Calculated properties

β-GaN (+1.5% equibiaxial strain in (001), other strain components zero) was studied in DFT (LDA), where its theoretical smallest valence-to-conduction band gap at the same k-point equals 1.317 eV. Experimentally, unstrained GaN (zincblende, F-43m) has a band gap of 3.28 eV (0 K).
SnSi7C8 (P3m1) was studied in DFT-PBE, where its theoretical smallest valence-to-conduction band gap at the same k-point equals 2.286 eV.
beta-InSe (-4.5% equibiaxial strain in (0001), other strain components zero) was studied in LDA (VWN), where its theoretical smallest valence-to-conduction band gap at the same k-point equals 0.801 eV. When unstrained InSe (P63/mmc) is measured, the band gap is 1.34 eV (12 K, photoluminescence).
Within WC, 6H-GeC (P6₃mc) (relaxed from P63mc) is found to have a theoretical smallest valence-to-conduction band gap at the same k-point of 3.243 eV.
NbLaO₄ (P-4m2) was studied in DFT-HSE06, where its theoretical smallest valence-to-conduction band gap at the same k-point equals 3.394 eV. Measurements on NbLaO4 (monoclinic fergusonite, C2/c) find a band gap of 4.35 eV (powder, UV-vis diffuse reflectance).
Within vdW-DF-cx, a free-standing 2D crystal of ordered W₀.₅Mo₀.₅STe (biaxial strain ε∥ = +1%) is found to have a theoretical smallest valence-to-conduction band gap at the same k-point of 1.168 eV.
ordered Ga₀.₅Al₀.₅As₀.₅Sb₀.₅ (R3m) ([1-100], [11-20] shear strain component = +1.5%) was studied in GW (G0W0 from PBE) (remark: doubtful: the step to a band edge, which was taken from another method's bands, may not hold here), where its theoretical smallest valence-to-conduction band gap at the same k-point equals 1.107 eV.
Within DFT-HSE06, Cd₂P₂O₇ (C2/m) is found to have a theoretical smallest valence-to-conduction band gap at the same k-point of 5.222 eV.